Within HSE06, bcc Li is found to have an atomic volume of 20.7 Å3/atom. Measurements on Li (Im-3m) find a volume of 21.61 Å³/atom (293 K, diffraction). Within HSE06+D3, Na2ZrCl6 [R-3] is found to have a wavenumber of the lowest-lying optical phonon at the Brillouin zone centre (negative if imaginary) of 41.50 cm-1. Within HSE06+BSE, 4H-ZnS (-1.2% uniaxial deformation along [11-20]) is found to have a 589 nm refractive index with excitonic contributions included of 2.562. Experimentally, unstrained ZnS (zincblende, F-43m) has a refractive index of 2.37 (average index). Within PBEsol, Ra2SrSeS2 [C2/c] is found to have a transverse sound velocity v_t of the polycrystalline aggregate of 2.060 km/s and a Debye temperature derived from elastic moduli of 212.1 K. Na2CdSiS3Te [Cm] was studied in PET-MAD-S 1.6 (machine-learned potential), where its heat of formation equals -0.94 eV per atom. Within HSE06, ScInS2 [P63/mmc] is found to have a calculated direct band gap of 2.204 eV and a hole effective mass (harmonic mean over directions) of 0.290 m_e. Within PBEsol+DMFT, MoMn4 [I4/m] is found to have a largest paramagnetic-state d-shell local moment at long times of 3.087 Bohr magnetons and a largest equal-time local magnetic moment of any d shell of 3.394 Bohr magnetons. rhombohedral KNbO3 [R3m] (+1.5% uniaxial strain along [1-100]) was studied in r2SCAN (remark: without LO-TO splitting), where its ω_max(Γ) equals 610 cm-1. In the lab, unstrained KNbO3 (R3m) shows a highest zone-centre phonon of 600 cm⁻¹ (A1(TO) frequency). Within SOGGA, TaNbAsP [Pc] is found to have a calculated bandgap energy of 0.00 eV. Within HSE06, Pt5GaP [P4/mmm] (on the lattice of Pt5SnP) is found to have a wavenumber of the lowest-lying optical phonon at the Brillouin zone centre (negative if imaginary) of 49.19 cm-1. RbAu [Fm-3m] was studied in PBEsol, where its atomic volume equals 40.5 Å3/atom. Experimentally, RbAu (Pm-3m) has a volume of 34.41 Å³/atom (293 K, diffraction). BaCd2S3 [Immm] (cell parameters taken from BaSr2S3) was studied in r2SCAN (remark: doubtful), where its ε_∞ (isotropic average) equals 6.856 and its long-wavelength index of refraction (isotropic average) equals 2.618. Within mBEEF, Na5BrI4 [I4/mmm] is found to have an electron effective mass m* of 0.33 m_e. Within HSE06, Cu2CdSiS2Te2 [C2] is found to have a heat of formation of -0.45 eV per atom. A15 V3Sn [Pm-3n] (-1.5% uniaxial strain along [110]) was studied in r2SCAN, where its wavenumber of the lowest-lying optical phonon at the Brillouin zone centre (negative if imaginary) equals 89.92 cm-1. Ge2SiC [P-4m2] (+1.5% uniaxial strain along [110]) was studied in LDA, where its near-Fermi-level density of states (DOS, window half-width ≈ 0.2 eV) equals 0.062 states/eV per atom, its strain energy per atom equals 1.529 meV per atom and its uniaxial stress σ (positive in tension) equals 2.279 GPa. Within r2SCAN+D3(BJ), BaZrF6 [Cmme] is found to have a heat of formation of -4.18 eV per atom. Within LDA, I2Br [C2] (+3% uniaxial deformation along [010]) is found to have a calculated direct band gap of 1.397 eV. Within PBEsol+DMFT, Mn2InB2 [Cmmm] is found to have a largest paramagnetic-state d-shell local moment at long times of 0.619 Bohr magnetons, a largest equal-time local magnetic moment of any d shell of 1.975 Bohr magnetons and an effective mass enhancement of 1.716. Within PBEsol, α-Li2O (-4.5% biaxial strain parallel to (110)) (remark: without LO-TO splitting) is found to have an ω_max(Γ) of 616 cm-1. Experiment gives unstrained Li2O (antifluorite, Fm-3m) a highest zone-centre phonon of 520 cm⁻¹ (powder, Raman spectroscopy). Bi2OS2 [Ibam] (+1.5% shear strain between [100] and [001]) was studied in HSE06, where its calculated direct band gap equals 2.297 eV. When Bi2OS2 (P4/nmm) is measured, the optical gap is 0.99 eV (from a Tauc plot that assumes a direct transition, at an unstated temperature, by diffuse reflectance, on a powder). Within PBEsol, WPt5Al4 [P4/mmm] is found to have an atomic volume of 14.4 Å3/atom. InGa3As2N2 [Pm] was studied in r2SCAN+D4, where its heat of formation equals -0.23 eV per atom. Ge3C [P3m1] (-2.4% biaxial strain in (10-10), no Poisson relaxation) was studied in r2SCAN, where its nearest-neighbor distance averaged over all atoms equals 2.091 Å, its smallest first-neighbour distance of germanium equals 1.975 Å and its largest Ge–ligand distance in the first coordination shell equals 2.382 Å.